[r²SCAN] Ir4RhTi5 (P4/mmm): unscreened plasma energy of free electrons = 5.55 eV, least unscreened plasma energy over polarisations = 4.99 eV, lowest plasmon = 12.74 eV, sunlight absorbed by an opaque piece = 43 %, daylight through a 10 nm film = 15 %, width of hyperbolic range = 0.00 eV
[r²SCAN] Al5Co4Si (C2/m): bulk modulus = 162 GPa
[r²SCAN] ZnAuTi2 (P4/mmm): mean interband ε2 from 800 to 2500 nm = 27
[r²SCAN] LaMg7Ni5 (Imm2): unscreened plasma energy of free electrons = 2.99 eV, least unscreened plasma energy over polarisations = 2.19 eV, lowest plasmon = 11.89 eV, plasmonic quality −ε1/ε2 at 633 nm = 0.40, sunlight absorbed by an opaque piece = 35 %, daylight through a 10 nm film = 28 %
[r²SCAN] Au6Ba2GeSi (C2/m): states at the Fermi level per eV per atom of its element (Ba 5d) = 0.49, states at the Fermi level per eV per atom of its element (Au 5d) = 0.070, states at the Fermi level per eV per atom of its element (Ge 4s) = 0.10, states at the Fermi level per eV per atom of its element (Ge 4p) = 0.34, states at the Fermi level per eV per atom of its element (Si 3p) = 0.32
[HSE06] AsP (P3m1): calculated band gap = 0.19 eV; vs lab value: AsP (alloy, Cmce): band gap 0.23 eV (FTIR absorption)
[HSE06] SrCaCoP2O8 (P-1): calculated least direct gap = 4.80 eV
[r²SCAN] Ba2BiTeO6 (Fm-3m): highest NQR line (O) = 1.86 MHz
[r²SCAN] Au5Pt4 (I4/mmm): resistivity times mean free path along worst axis = 10.2 ×10⁻¹⁶ Ω m²
[r²SCAN] InRuLa3 (P6_3/mmc): states at the Fermi level per eV per atom of its element (La 5d) = 0.48, states at the Fermi level per eV per atom of its element (La 4f) = 0.051, states at the Fermi level per eV per atom of its element (Ru 4d) = 0.20, states at the Fermi level per eV per atom of its element (In 5s) = 0.009, states at the Fermi level per eV per atom of its element (In 5p) = 0.48
[r2SCAN+rVV10] Cu2Te2Se5 (C2/m): mean Bader charge (Cu) = 0.44 e, mean Bader charge (Te) = 0.69 e, mean Bader charge (Se) = -0.45 e
[r²SCAN] Ga2Co4La2Ca (C2/m): site moments (Ca) = -0.05 μB, site moments (La) = -0.11 μB